First-principles data

[MACE-MPA-0 (machine-learned potential)] Fe3Ge (Fm-3m), +2.4% uniaxial strain along [111]: cell volume per atom = 12.1 A^3/atom [lab value: unstrained Fe3Ge (P63/mmc): volume 12.21 Å³/atom (diffraction)]
[r²SCAN] Be2Ge2BiSb3 (C2): cell volume per atom = 26.0 A^3/atom
[SCAN+rVV10] SO2 (P2_12_12_1), external pressure of 4 GPa: cell volume per atom = 13.4 A^3/atom [lab value: SO2 (Aea2) at ambient pressure: volume 18.45 Å³/atom (143 K, diffraction)]
[HSE] SrCu2SiSe4 (I-42m): cell volume per atom = 23.2 A^3/atom
[HSE] Mg2CuInSe4 (Cm): cell volume per atom = 25.7 A^3/atom
[LDA] CaMg3Se4 (Cm): cell volume per atom = 27.8 A^3/atom
[GGA-PBEsol] 312 MAX phase Ti3C2Ge, (0001) in-plane biaxial strain of -0.8%: cell volume per atom = 11.9 A^3/atom
[HSE] Ba2OsO6 (P-3m1): cell volume per atom = 14.3 A^3/atom
[PET-OMat-S (machine-learned potential)] Ti3Co2Cu (P-3m1): cell volume per atom = 13.5 A^3/atom
[r²SCAN+SOC] Nb4C3N (Fmm2): cell volume per atom = 11.4 A^3/atom
[PET-OMAD-S (machine-learned potential)] IrPt2 (P-3m1): cell volume per atom = 14.7 A^3/atom
[revPBE0] SrCaBi2O6 (R3): cell volume per atom = 15.5 A^3/atom
[r²SCAN] Ca4NSbTe (Cmcm): cell volume per atom = 26.1 A^3/atom
[r²SCAN] Cs4Ba3SrBi4 (I-42m): cell volume per atom = 54.5 A^3/atom
[PET-OMat-S (machine-learned potential)] Mg3TeS2 (Cmc2_1): cell volume per atom = 26.3 A^3/atom
[HSE12] NbCuNi6 (Cmmm), (001) in-plane biaxial strain of -2%: cell volume per atom = 11.1 A^3/atom
[r²SCAN] BaSrMgB2S6 (Cm): cell volume per atom = 21.9 A^3/atom
[HSE12s] MoRh (P4/mmm): cell volume per atom = 14.1 A^3/atom
[PET-MAD-S 1.6 (machine-learned potential)] Y2ScInN4 (Cmmm): cell volume per atom = 13.5 A^3/atom
[GGA-PBEsol] L10 AuCu (P4/mmm): cell volume per atom = 14.2 A^3/atom [lab value: volume 14.39 Å³/atom (diffraction)]
[CHGNet 0.3.0 (machine-learned potential)] Li2PtH6 (Fm-3m), (001) in-plane biaxial strain of +1.2%: cell volume per atom = 8.5 A^3/atom
[MACE-MPA-0 (machine-learned potential)] MoGeSi (I4mm): cell volume per atom = 14.5 A^3/atom
[PET-MAD-S 1.6 (machine-learned potential)] YSF (P-6m2): cell volume per atom = 16.9 A^3/atom [lab value: YSF (P63/mmc): volume 19.75 Å³/atom (diffraction)]
[SG4] CuAlSSe (I2_12_12_1): cell volume per atom = 19.5 A^3/atom